Calculated properties

FeCo2Ga [Fm-3m], +1.6% biaxial strain in the (001) plane / optB86b-vdW / V/N: 11.5 A^3/atom [experimental value: unstrained FeCo2Ga (Fm-3m): volume 11.80 Å³/atom (diffraction)]